First-principles data

Q: What does LDA+U give for beta-MnO2 [P4_2/mnm, No. 136]?
A: The largest spin moment on one atom is 2.485 μB.
When it is measured, the ordered moment is 2.34 μB (rutile, for Mn, neutron scattering).

Task: estimate the GGA-PBE result for β-Li3VO4 (under an applied pressure of 6 GPa) (remark: doubtful).
Answer: hole mass (harmonic mean over directions) 3.138 m_e

Task: estimate the GFN1-xTB (tight binding) result for Si4CGe3 [Amm2, No. 38] (+3% [100] uniaxial strain, lateral dimensions fixed).
Answer: density of states within about 0.2 eV of the Fermi level 0.150 states/eV per atom, energy relative to the unstrained cell 5.834 meV/atom and uniaxial stress, positive in tension 3.405 GPa

Q: What does rev-vdW-DF2 give for rhombohedral graphite (C) [R-3m] (started as R-3m (form 2))?
A: The bulk modulus is 159 GPa.
In the lab, C (diamond, Fd-3m) shows a bulk modulus of 420 GPa (single crystal).

Task: estimate the GGA-PBE result for GaAlO3 [R32] (-2.4% biaxial strain in the (10-10) plane).
Answer: volume 9.1 Å³/atom

Q: What does GGA-PBEsol give for LiBiSeTe [Pmn2_1, No. 31] (+3% axial strain in the [001] direction)?
A: The volume is 27.4 Å³/atom.

Q: What does GGA-PBE give for LuTaO4 [P2/c, No. 13] (+0.75% axial strain in the [100] direction) (remark: doubtful: this method may have relaxed the cell to another structure than the given one)?
A: The lattice constant a is 5.044 Å, the lattice constant b is 5.728 Å, the lattice constant c is 5.236 Å, the density is 9.237 g/cm³, the mean distance to the nearest neighbour is 1.984 Å and the shortest distance from O to its first shell of neighbours is 1.903 Å.
As measured, LuTaO4 (M'-type fergusonite, P2/a, P2/c) has a = 5.237, b = 5.424, c = 5.058 Å (ceramic, P2/a setting, powder XRD, on the paper's own axes). As measured, unstrained LuTaO4 (phase not stated) has a density of 9.75 g/cm³.

Task: estimate the r²SCAN result for Mg2TlAl [F-43m, No. 216] (remark: doubtful).
Answer: mean Fermi velocity 8.871 10⁵ m/s

Q: What does GGA-PBE give for In2Ga2AlN5 [C222_1, No. 20] (-1% axial strain in the [010] direction)?
A: The volume is 13.1 Å³/atom.

Task: estimate the PET-OMat-S (machine-learned potential) result for Zr4H5 [P-42m, No. 111].
Answer: formation energy -0.49 eV/atom

Q: What does GGA-PBEsol give for Zn2SSe [R3m, No. 160] (remark: without LO-TO splitting)?
A: The highest zone-center phonon is 330 cm-1.

Q: What does GGA-PBEsol give for NiCu2Zn [P4/mmm] (at 6 GPa)?
A: The lattice constant a is 3.504 Å, the lattice constant c is 3.606 Å, the density is 9.422 g/cm³, the mean distance to the nearest neighbour is 2.478 Å, the shortest distance from Zn to its first shell of neighbours is 2.478 Å and the longest distance from Zn to its first shell of neighbours is 2.514 Å.
Measurements on NiCu2Zn (P4/mmm) at ambient pressure find a = 3.635, c = 3.635 Å.

Q: What does HSE06 give for TiSi2O6 [C2]?
A: The computed band gap is 5.91 eV.

Task: estimate the GGA-PBE result for Ba2ZrSnO6 [P4/mmm] (-3% uniaxial strain along [001]).
Answer: computed smallest direct gap 3.000 eV
Experimentally, unstrained BaZr0.5Sn0.5O3 (alloy, Pm-3m) has a band gap of 4.2 eV (UV-vis diffuse reflectance at room temperature).

Task: estimate the PW91 result for WSiC2 [Pm, No. 6] (+0.5% axial strain in the [010] direction).
Answer: computed band gap 0.00 eV

Q: What does GW (G0W0@PBE) give for CdI2-type SnSe2 (+0.5% axial strain in the [11-20] direction)?
A: The computed band gap is 0.78 eV.
As measured, unstrained SnSe2 (CdI2 type (C6), P-3m1) has a band gap of 1.0 eV (indirect).

Task: estimate the GGA-PBE result for Ir5Sn7 [I4mm, No. 107] (+3% [001] uniaxial strain, lateral dimensions fixed).
Answer: energy relative to the unstrained cell 11.51 meV/atom and uniaxial stress, positive in tension 5.941 GPa

Q: What does PBEsol+D3 give for Sb2Te3 [R-3m, No. 166] (under biaxial strain of +2% in the (0001) plane)?
A: The energy relative to the unstrained cell is 5.411 meV/atom and the mean in-plane stress, positive in tension is 1.467 GPa.

Task: estimate the GGA-PBE result for Ta2WN3 [P-6, No. 174] (-0.75% axial strain in the [0001] direction).
Answer: lattice constant a 5.209 Å, lattice constant c 2.896 Å, density 14.34 g/cm³, mean distance to the nearest neighbour 2.082 Å, shortest distance from N to its first shell of neighbours 2.042 Å and longest distance from N to its first shell of neighbours 2.169 Å

Q: What does HSE06@PBE give for lithium niobite (LiNbO2) ((11-20) in-plane biaxial strain of +1%, no out-of-plane cell relaxation)?
A: The computed band gap is 2.33 eV.

Task: estimate the GGA-PBE result for HfTaN2 [P-3m1, No. 164].
Answer: volume 11.5 Å³/atom

Q: What does r²SCAN give for In4NPAs2 [Pm, No. 6]?
A: The computed band gap is 0.00 eV.

Task: estimate the MACE-MPA-0 (machine-learned potential) result for Al2InN3 [Cmc2_1, No. 36] ((001) in-plane biaxial strain of +3%, no out-of-plane cell relaxation).
Answer: energy relative to the unstrained cell 28.11 meV/atom and mean in-plane stress, positive in tension 11.23 GPa

Q: What does PET-OMat-S (machine-learned potential) give for CsZr2P2 [I4/mmm, No. 139]?
A: The formation energy is -0.83 eV/atom.